Computed values

CoPd [No. 221] was studied in LDA, where its net spin moment equals 1.07 μB/atom. As measured, CoPd (alloy, Fm-3m) has a saturation moment per atom of 1.165 μB (magnetic induction).

InGaAl2N4 [No. 111] (-1% axial strain in the [100] direction) was studied in HSE06@PBE, where its computed energy band gap equals 2.90 eV.

Within PBE+U, Sc3Mn2FeO9 [No. 2] is found to have an enthalpy of formation of -2.86 eV atom⁻¹.

Within r²SCAN+rVV10, ordered Si3.5Ge0.5C3 [No. 160] (P = 6 GPa) is found to have a DOS within ~0.4 eV of E_F of 0.110 states/eV per atom.